Compound	Space group	experimental value	Theory	Result
Y2CTe	R3m, No. 160	-	DFT (r2SCAN)	interband ε2 (0.5 eV) 0.23; interband ε2 (0.75 eV) 5.3; interband ε2 (1 eV) 5.8; interband ε2 (1.25 eV) 6.7; interband ε2 (1.5 eV) 7.8; interband ε2 (2 eV) 10
La2CoSnO6	C2/m, No. 12	-	r²SCAN+U	sizes of spin moments (with spin-orbit coupling, Co) 2.60 μB
ZrTe2	R-3m, No. 166	-	r²SCAN+rVV10	wavelength (dip in reflectance) 480 nm; reflectance (dip in reflectance) 20 %
Cu6InGe	Pmm2, No. 25	-	DFT (r2SCAN)	quadrupole coupling size (Ge) 13.5 MHz; highest NQR line (Ge) 2.13 MHz
CaNiPdP2	I-4m2, No. 119	-	DFT (r2SCAN)	states at the Fermi level per eV per atom of its element (Ca 3d) 0.22; states at the Fermi level per eV per atom of its element (Ni 3d) 0.71; states at the Fermi level per eV per atom of its element (Pd 4d) 0.29; states at the Fermi level per eV per atom of its element (P 3p) 0.31
Ca3CuAu	C2/m, No. 12	-	DFT (r2SCAN)	elastic constant (C46) -3.1 GPa
K4BeBi2	R-3m, No. 166	-	r²SCAN+rVV10	electrons per atom (filled shells, K 3p) 6.0; band centre from the valence band top (filled shells, K 3p) -14.66 eV; electrons per atom (filled shells, Bi 6s) 1.7; band centre from the valence band top (filled shells, Bi 6s) -9.62 eV; electrons per atom (filled shells, Bi 6p) 4.3; band centre from the valence band top (filled shells, Bi 6p) -0.86 eV
Cs2Cu3ZrF12	R-3m, No. 166	-	DFT (r2SCAN)	electron density of states mass 4.1 m_e; effective density of conduction states at 300 K 2e+20 per cm³; distance to the next conduction band of its spin 0.72 eV; distance to the conduction bottom of the other spin 0.48 eV; hole mass 12 m_e; hole density of states mass 7.6 m_e
NaLaZr2O6	Imm2, No. 44	-	DFT (r2SCAN)	nearest neighbours (Zr–O) 2.08 Å; nearest neighbours (La–O) 2.36 Å; nearest neighbours (Na–O) 2.42 Å
MgAg8In2	C2/m	-	DFT (r2SCAN)	unscreened plasma energy of free electrons 7.18 eV; least unscreened plasma energy over polarisations 6.72 eV; lowest plasmon 8.16 eV; plasmonic quality −ε1/ε2 at 633 nm 1.3; sunlight absorbed by an opaque piece 18 %; daylight through a 10 nm film 29 %
ScZr2P	Cmcm, No. 63	-	DFT (r2SCAN)	absorption of a small sphere in water (400 to 700 nm) 15 μm²/μm³; absorption of a small sphere in water (700 to 1350 nm) 4.1 μm²/μm³
La2RhAu	Amm2, No. 38	-	DFT (r2SCAN)	elastic constant (C44) 19.7 GPa; elastic constant (C55) 31.5 GPa; elastic constant (C66) 21.8 GPa
C18H14OS2	P-1	-	r²SCAN+rVV10 shifted to the HSE06 gap	onset of direct absorption at 1 per μm 3.27 eV; computed onset above band gap 0.04 eV; onset of direct absorption at 10 per μm 3.27 eV; direct absorption at 589 nm 0.00 per μm; efficiency of an ideal solar cell 0.5 μm thick by direct absorption 2.0 %
Co2Fe3Sn(PO4)6	P1	-	r²SCAN+U	mean Bader charge (Co) 1.61 e; mean Bader charge (Fe) 2.06 e; mean Bader charge (Sn) 2.75 e; mean Bader charge (P) 3.90 e; mean Bader charge (O) -1.48 e
C18H18ClNO	P-1, No. 2	-	r²SCAN+rVV10	formation energy -0.1 eV per atom
MnCo3	P4/mmm	Co0.75Mn0.25 (alloy, Fm-3m): saturation moment per atom 0.5 μB (magnetisation)	DFT (r2SCAN)	magnetisation 2.31 T; spin polarisation at Fermi level -59 %
Sc4RhIr2	R-3m, No. 166	-	DFT (r2SCAN)	states at Fermi level with spin-orbit coupling 0.56 per eV per atom; cohesive energy with spin-orbit coupling 5.85 eV/atom
Am3N2	P-3m1, No. 164	-	r²SCAN+rVV10	formation energy -1.2 eV per atom
Sc3IrSi3	Pnma, No. 62	-	DFT (r2SCAN)	shear modulus 87.1 GPa; Young's modulus 215 GPa; Poisson ratio 0.23; density 5.73 g/cm³; hydrostatic bulk modulus 135 GPa; universal anisotropy index 0.07
Sc5Ga5Al2	C2/m, No. 12	-	DFT (r2SCAN)	electrons per atom (filled shells, Al 3p) 2.2; band centre from the Fermi level (filled shells, Al 3p) -3.53 eV
SrPt2SbAs	P4/nmm, No. 129	-	DFT (r2SCAN)	volume 22 Å³ per atom
Ti2FeNiPt2Ga2	P-4m2, No. 115	-	DFT (r2SCAN)	quadrupole coupling size (Ga) 3.14 MHz; highest NQR line (Ga) 1.68 MHz
SrSnIrO6	P-31c	-	DFT (r2SCAN)	electron density of states mass 2.7 m_e; effective density of conduction states at 300 K 1.1e+20 per cm³; distance to the next conduction band of its spin 0.00 eV; hole mass 2.9 m_e; hole density of states mass 4.5 m_e; effective density of valence states at 300 K 2.4e+20 per cm³
LiNbOsAl	F-43m, No. 216	-	DFT (r2SCAN)	nearest neighbours (Li–Al) 2.66 Å; nearest neighbours (Li–Nb) 2.66 Å; nearest neighbours (Nb–Os) 2.66 Å